DFT results

FeSb2 in Pnnm | r2SCAN | maximum local magnetic moment: 2.16 Bohr magnetons | saturation magnetisation μ_0M_s: 0.08 T | absolute value of the spin polarization at EF: 21 % | energy by which FM order is favored over the best competing order: -17 meV per magnetic atom
Bi2FeO6 in C2/c | r2SCAN | maximum local magnetic moment: 1.25 Bohr magnetons | saturation magnetisation μ_0M_s: 0.00 T | energy by which FM order is favored over the best competing order: -15 meV per magnetic atom
CrReOF₅·4H₂O in P2₁ | r2SCAN+U+rVV10 (remark: the magnetic order is undecided) | maximum local magnetic moment: 2.48 Bohr magnetons | saturation magnetisation μ_0M_s: 0.27 T | energy by which FM order is favored over the best competing order: 0.0 meV per magnetic atom
Ga₂VO₄ in P4₁22 | r2SCAN+U | maximum local magnetic moment: 2.16 Bohr magnetons | saturation magnetisation μ_0M_s: 0.00 T | energy by which FM order is favored over the best competing order: -176 meV per magnetic atom
monoclinic ferric arsenate | r2SCAN | maximum local magnetic moment: 3.79 Bohr magnetons | saturation magnetisation μ_0M_s: 0.00 T | energy by which FM order is favored over the best competing order: -50 meV per magnetic atom; vs measured: ordered moment = 4.01 μB (for Fe, 4.2 K, time-of-flight neutron powder diffraction)
NiCrTiS₄ in Imma | r2SCAN | maximum local magnetic moment: 2.70 Bohr magnetons | saturation magnetisation μ_0M_s: 0.19 T | absolute value of the spin polarization at EF: 76 % | energy by which FM order is favored over the best competing order: 12 meV per magnetic atom
gamma-titanium aluminide in P4/mmm | r2SCAN (remark: the magnetic order is undecided) | maximum local magnetic moment: 0.36 Bohr magnetons | saturation magnetisation μ_0M_s: 0.00 T | absolute value of the spin polarization at EF: 0.00 % | energy by which FM order is favored over the best competing order: -1 meV per magnetic atom
FeIr₇ in Fm-3m | r2SCAN | maximum local magnetic moment: 3.39 Bohr magnetons | saturation magnetisation μ_0M_s: 0.00 T | absolute value of the spin polarization at EF: 0.00 % | energy by which FM order is favored over the best competing order: -100 meV per magnetic atom
CaCo2As2 in I4/mmm | r2SCAN | maximum local magnetic moment: 0.86 Bohr magnetons | saturation magnetisation μ_0M_s: 0.24 T | absolute value of the spin polarization at EF: 16 % | energy by which FM order is favored over the best competing order: 9 meV per magnetic atom; vs measured: ordered moment = 0.37 μB (for Co, 10 K, saturation magnetisation)
K₂Fe₄O₇ in P-31m | r2SCAN+U | maximum local magnetic moment: 3.98 Bohr magnetons | saturation magnetisation μ_0M_s: 0.00 T | energy by which FM order is favored over the best competing order: -269 meV per magnetic atom
KGe₂V₃O₉ in P6₃/mmc | r2SCAN+U | maximum local magnetic moment: 1.49 Bohr magnetons | saturation magnetisation μ_0M_s: 0.00 T | energy by which FM order is favored over the best competing order: -4 meV per magnetic atom
HfMnNi₄ in F-43m | r2SCAN | maximum local magnetic moment: 3.92 Bohr magnetons | saturation magnetisation μ_0M_s: 0.76 T | absolute value of the spin polarization at EF: 53 % | energy by which FM order is favored over the best competing order: 88 meV per magnetic atom
Cr3Ir7 in C2/m | r2SCAN | maximum local magnetic moment: 2.54 Bohr magnetons | saturation magnetisation μ_0M_s: 0.00 T | absolute value of the spin polarization at EF: 0.00 % | energy by which FM order is favored over the best competing order: -86 meV per magnetic atom
La11V12O36 in P1 | r2SCAN | maximum local magnetic moment: 1.37 Bohr magnetons | saturation magnetisation μ_0M_s: 0.00 T | energy by which FM order is favored over the best competing order: -18 meV per magnetic atom
chromium sulfide chloride (CrSCl) in Pmmn | r2SCAN+rVV10 (remark: the magnetic order is undecided) | maximum local magnetic moment: 2.76 Bohr magnetons | saturation magnetisation μ_0M_s: 0.58 T | energy by which FM order is favored over the best competing order: 0.0 meV per magnetic atom
CeMgPt in P-62m | r2SCAN+rVV10 (remark: the magnetic order is undecided) | maximum local magnetic moment: 0.98 Bohr magnetons | saturation magnetisation μ_0M_s: 0.21 T | absolute value of the spin polarization at EF: 41 % | energy by which FM order is favored over the best competing order: 3 meV per magnetic atom